Simulation summary

At the DFT (PBEsol) level, the (001) facet of wolframite nickel tungsten oxide (film thickness 9.8 Å) shows a largest local magnetic moment (spin contribution) of 1.487 μB. As measured, bulk TlInS2 (monoclinic layered, C2/c) has a band gap of 2.23 eV (300 K, optical measurements). At the hybrid DFT (HSE06) level, the (11-20) surface of TlInS2-II in R-3m (7.7 Å film) shows a theoretical band gap of 1.75 eV. At the DFT (PBE) level, neutral In on the Sc site (In_Sc) (site 2 of 3) in YSc6InN8 in Cmmm (32-atom supercell, elemental reference states) shows a ΔE_f of 4.66 eV. According to HSE06@PBE, a sheet of In2AlGaSe4 has a theoretical band gap of 2.29 eV. According to DFT (PBEsol), the (110) facet of MgV2O6 (magnesium metavanadate) in C2/m (film thickness 9.8 Å) has an ionization potential of 7.44 eV. At the DFT (r2SCAN) level, a P substitutional on Ge (P_Ge) in ordered Sn0.5Ge0.5 in P63mc (x_P = 5.56%) shows a lattice parameter along the a axis of 4.335 Å, a lattice constant c of 7.082 Å, a ⟨d_NN⟩ (dopant site, 4-fold coordination) of 2.644 Å and a change in average atomic volume of 0.140 %. According to DFT (PBE), the (110) facet of ordered Na0.5Li0.5Cl in P4/mmm (film thickness 10.7 Å) (remark: doubtful: it includes the strain energy of another functional's geometry) has a surface formation energy of 0.08 J/m^2. At the DFT (PBE) level, the (11-20) facet of Ga2AlP3 in P3m1 (film thickness 9.7 Å) shows an average nearest-neighbour interatomic distance of 2.360 Å, a distance between the top and bottom atomic planes of the slab of 8.192 Å and a smallest interatomic separation of 2.335 Å. At the PBE+D3(BJ) level, a sheet of Sb2SeTe2 in R3m (1 layer) (remark: doubtful) shows an ionization potential of 4.89 eV. According to DFT (r2SCAN), Fe substituting for Co in CoNi2S4 in Fddd (1 in 4) (remark: doubtful) has a DOS within ~0.4 eV of E_F of 0.490 states/eV per atom. At the DFT (PBEsol) level, a Bi substitutional on S (Bi_S) in shandite-type Rh3Sn2S2 (1/8 substitution) (remark: doubtful) shows a DOS within ~0.4 eV of E_F of 0.445 states/eV per atom. According to DFT (PBEsol), neutral Lu on the Ag site (Lu_Ag) in Lu2IrAgBi2 in R3m (supercell size: 24 atoms) (remark: doubtful: the average over energy may be far from the value at the Fermi level itself, and can even change the other way) has a DOS within ~0.4 eV of E_F of 0.290 states/eV per atom. At the DFT (PBEsol) level, the (11-20) facet of Ca2P in R-3m (film thickness 6.2 Å) shows a DOS within ~0.2 eV of E_F of 0.581 states/eV per atom. At the MACE-MPA-0 (machine-learned potential) level, the (11-20) facet of Co3Ge2 in P-6m2 (film thickness 7.7 Å) shows a surface formation energy of 1.45 J/m^2. At the DFT (PBE) level, a neutral vacancy on the Ni sublattice (V_Ni) (site 2 of 2) in MgNi4S8 in R-3m (26-atom supercell, elemental reference states) shows a ΔE_f of 1.93 eV. At the revPBE level, CsHg2 in Fd-3m (remark: doubtful) shows a DOS within ~0.4 eV of E_F of 0.749 states/eV per atom. According to DFT (PBEsol), the (100) surface of HfVO4 in Cmmm (9.8 Å film) has a work function Φ of 6.26 eV. According to r²SCAN+SOC, the (010) facet of CaPtGa in Pnma (film thickness 4.4 Å) has a work function Φ of 2.65 eV. At the DFT (LDA) level, TaAsBr in R3m shows a DOS within ~0.2 eV of E_F of 0.972 states/eV per atom and a Fermi-surface average of v_F of 2.082 10⁵ m/s. According to DFT (r2SCAN), a two-dimensional structure of NiGaS2Cl2 has a magnetization M of 0.03 Bohr magnetons per atom. According to DFT (PBE), a Pd substitutional on Co (Pd_Co) in YCoGa5 in P4/mmm (1/4 substitution) has a DOS within ~0.4 eV of E_F of 0.354 states/eV per atom. According to PBE0@PBE, ordered MoS1.5Te0.5 in P3m1 has a theoretical maximum gap around the Fermi energy of 1.361 eV and a theoretical gap between the highest occupied and lowest unoccupied levels of 1.361 eV. At the DFT (r2SCAN) level, ordered Si0.875Ge0.125 in Cm shows a mean atomic volume of 20.4 A^3/atom. According to RPBE, a neutral Al vacancy (next to 2 Co) in LaCoAl4 in Pmma (24-atom cell) has a DOS within ~0.4 eV of E_F of 0.389 states/eV per atom.